With DFT (r2SCAN), we obtain for a (001) slab of Co2FeSi3 in P212121, #19 a work function of 4.68 eV.
With DFT (r2SCAN), we obtain for BHIr in P4/nmm, #129 a net magnetic moment of 0.00 μB per atom.
Calculations on a (331) slab of ordered Ta0.5Nb0.5Re in Fm-3m, #225 with DFT (r2SCAN) yield a work function of 4.30 eV.
With DFT (r2SCAN), we obtain for GeO3Sn in R-3, #148 a binding energy of a hydrogen-like acceptor of 136.2 meV, an orbital radius of a hydrogen-like acceptor of 6.0 Å, a binding energy of a hydrogen-like donor of 282.9 meV, an orbital radius of a hydrogen-like donor of 3.0 Å and a static permittivity that screens a point charge of 8.9.
With DFT (r2SCAN), we obtain for wolframite-type O4ScTa a net magnetic moment of 0.00 μB per atom.
Calculations on Cu4Ni7Zn in P63, #173 with DFT (r2SCAN) yield a shear modulus of 73 GPa and a Young's modulus of 193 GPa.
With r2SCAN+U, we obtain for Sr3Ca2V3O13 in P-1 a shear modulus of 37 GPa and a Young's modulus of 95 GPa.
With DFT (r2SCAN), we obtain for a (331) slab of FeRuSiTi in F-43m, #216 (spin polarisation off) (remark: may be polar) a surface energy of 3.09 J/m².
With DFT (r2SCAN), we obtain for Ag3Al5S9 in P21, #4 an electronic permittivity by r2SCAN of 5.19.
Calculations on CsO10Y10 in P4/nmm, #129 with r2SCAN+rVV10 yield a largest atomic moment of 0.13 μB, a magnetisation of 0.02 T and a size of the spin polarisation at Fermi level of 3 %.
With an estimate of Ce³⁺'s light (PBEsol ΔSCF and a learned potential's force constants, scaled to measurement), we obtain for B4La2O9 in P-1, #2 an estimated energy of Ce³⁺'s 5d-4f emission of 3.63 eV.
With r2SCAN+rVV10, we obtain for Mo7Tc2Tl in P4/nmm, #129 (spin polarisation off) a density of 10.92 g/cm³, a cohesive energy of 5.68 eV/atom and a states at Fermi level of 0.556 per eV per atom.